Th2ReOs3 (Cmcm, No. 63) | DFT-r2SCAN | volume: 19.2 Å³ per atom
MgAuF5 (P-1, No. 2) | DFT-r2SCAN | volume: 13.6 Å³ per atom
SrCaBiH (P4/nmm) | DFT-r2SCAN | volume: 26.1 Å³ per atom
Al2(CN2)3 (C2/m, No. 12) | DFT-r2SCAN | volume: 10.6 Å³ per atom
TiNbCl8 (C2, No. 5) | r²SCAN+rVV10 | volume: 24.2 Å³ per atom
Cs2CoO3 (Cmcm, No. 63) | r²SCAN+rVV10 | volume: 21.7 Å³ per atom
NaLi2AlH6 (P-1, No. 2) | DFT-r2SCAN | volume: 9.9 Å³ per atom
K3Pd4F12 (P4/mmm, No. 123) | DFT-r2SCAN | volume: 15.6 Å³ per atom
beta-SrCN2 | DFT-PBE | volume: 17.5 Å³ per atom [lab value: volume = 17.12 Å³/atom (293 K, diffraction)]
As2NH3I4 (P1) | r²SCAN+D4 | volume: 28.3 Å³ per atom
VTcB2 (Pmc21, No. 26) | DFT-r2SCAN | volume: 9.4 Å³ per atom
BePdF6 (P1, No. 1) | r²SCAN+rVV10 | volume: 11.0 Å³ per atom
Na2CoTeO6 (R3, No. 146) | r²SCAN+U | volume: 11.8 Å³ per atom
ZnF2 (I-42d, No. 122) | DFT-PBE | volume: 24.6 Å³ per atom [lab value: ZnF2 (P42/mnm): volume = 11.56 Å³/atom (diffraction)]
NaCu3Te2 (R-3m) | DFT-HSE06 | volume: 21.1 Å³ per atom
CrTe (F-43m) | DFT-r2SCAN | volume: 30.4 Å³ per atom [lab value: CrTe (P63/mmc): volume = 21.31 Å³/atom (diffraction)]
CaPtSn (Pnma, No. 62) | DFT-r2SCAN | volume: 22.4 Å³ per atom
NaAuSe2 (P4/mbm) | HSEsol | volume: 23.9 Å³ per atom [lab value: NaAuSe2 (P21/c): volume = 23.74 Å³/atom (diffraction)]
ScBeSi (P63/mmc, No. 194) | DFT-PBE | volume: 15.0 Å³ per atom
Li11Sn3 (Immm, No. 71) | DFT-PBE | volume: 17.7 Å³ per atom
Mn2Ni2GeAs (P-4m2, No. 115) | DFT-PBE | volume: 14.6 Å³ per atom
LiNiB (P6222, No. 180) | DFT-PBE | volume: 9.9 Å³ per atom
Zr5Pb3O (P63/mcm, No. 193) | DFT-PBEsol | volume: 20.0 Å³ per atom
NaInSn (P3112, No. 151) | DFT-r2SCAN | volume: 28.3 Å³ per atom